formula & symmetry & system & lab value & theory & remark & result \\
\hline
AlGaS₃ (100) surface & C2/m & 22.7 Å thick film & - & HSE06@PBE & - & calculated minimum direct band gap 1.854 eV \\
ZnHg₂Cd₂Te₅ & Cm & Bi_Cd defect (site 2 of 2), on 1 of 6 sublattice sites & - & PBEsol & - & cell parameter a 7.985 angstrom; b-axis length 4.574 angstrom; lattice constant c 18.80 angstrom; mean dopant-site bond length (CN = 4) 3.027 angstrom; change in average atomic volume 2.520 % \\
magnesium manganite & Fddd & Co_Mn defect, on 1 of 8 sublattice sites & - & PBEsol & - & substitution energy E_sub 2.0 eV \\
Sn₂AgLi₂ (001) surface & I4₁/amd & 9.9 Å thick film & - & PBEsol & - & average distance from each atom to its closest neighbor 2.734 angstrom; slab thickness d between the centres of the outermost atoms 8.177 angstrom; shortest nearest-neighbor distance 2.703 angstrom \\
Rh₂MnO₄ & Fd3̄m & - & a = 8.613 Å (spinel) & PBE & not the ground state & crystal density 6.617 g/cm3; average distance from each atom to its closest neighbor 2.059 angstrom; cell parameter a 8.671 angstrom; mean bond length at the Mn site for 4-fold coordination 2.054 angstrom \\
ferroelectric LN & R3c & - & volume = 10.55 Å³/atom (diffraction) & PBEsol & - & atomic volume 11 Å³ per atom \\
CdHgZnSe3 & P3m1 & (11-20) surface, 8.6 Å film & - & HSE06 & - & calculated electronic band gap 1.9 eV \\
Ga3P2As & I-4m2 & - & - & PBEsol & - & cell parameter a 3.897 angstrom; lattice constant c 16.52 angstrom \\